1. MgSiO3 (space group C2/m): DFT-PBEsol directionally averaged hole effective mass (harmonic mean) 2.507 mₑ, Hill shear modulus 84.72 GPa, isotropic Young's modulus in the Voigt–Reuss–Hill (VRH) scheme 210.6 GPa, Voigt-Reuss-Hill Poisson ratio ν_VRH 0.243, aggregate compressional wave velocity VP 8.663 km/s; vs lab value: MgSiO3 (Pbca): Poisson's ratio = 0.215 (295 K, Voigt-Reuss-Hill average of measured elastic constants); MgSiO3 (bridgmanite, Pnma): shear modulus = 184.2 GPa; MgSiO3 (perovskite, Pnma): longitudinal speed of sound = 10.94 km/s (298 K); MgSiO3 (phase not stated): Young's modulus = 90 GPa (ceramic)
2. Al5 As1 In2 P5 Sb1 (space group Cm, monoclinic): DFT (LDA) directionally averaged hole effective mass (harmonic mean) 0.363 mₑ
3. Cs3KPd2Cl8 (space group Fmmm): DFT-PBEsol (remark: doubtful) directionally averaged hole effective mass (harmonic mean) 4.098 mₑ
4. Pb2SnSeTe2 (space group Imm2): revTPSS (remark: doubtful: the gap is so narrow that the bands may be inverted) directionally averaged hole effective mass (harmonic mean) 0.095 mₑ
5. Ga1 In1 N3 Sc1 (space group P2_1, monoclinic): DFT (LDA) directionally averaged hole effective mass (harmonic mean) 3.543 mₑ
6. r-BN (space group R3m, rhombohedral), two-dimensional crystal, 4-layer stack: vdW-DF2 directionally averaged hole effective mass (harmonic mean) 1.082 mₑ
7. Ge1 Hf1 O8 Ti1 Zr1 (space group Pmmm, orthorhombic): WC directionally averaged hole effective mass (harmonic mean) 1.846 mₑ
8. Cu1 I1 (space group P3m1, trigonal), two-dimensional crystal, 3-layer stack: r2SCAN+D3(BJ) directionally averaged hole effective mass (harmonic mean) 0.557 mₑ
9. Ba3Sr2CdO6 (space group Pmmm): PBE+D3 (remark: doubtful) directionally averaged hole effective mass (harmonic mean) 0.876 mₑ
10. In4Ga2TeSe5 (space group Cm): r2SCAN+rVV10 directionally averaged hole effective mass (harmonic mean) 0.228 mₑ
11. ScCl3 (space group R-3), sheet, 4 layers: PBE+D3(BJ) directionally averaged hole effective mass (harmonic mean) 5.357 mₑ
12. Li6La2C2SeS (space group Cm): AM05 (remark: doubtful) directionally averaged hole effective mass (harmonic mean) 1.187 mₑ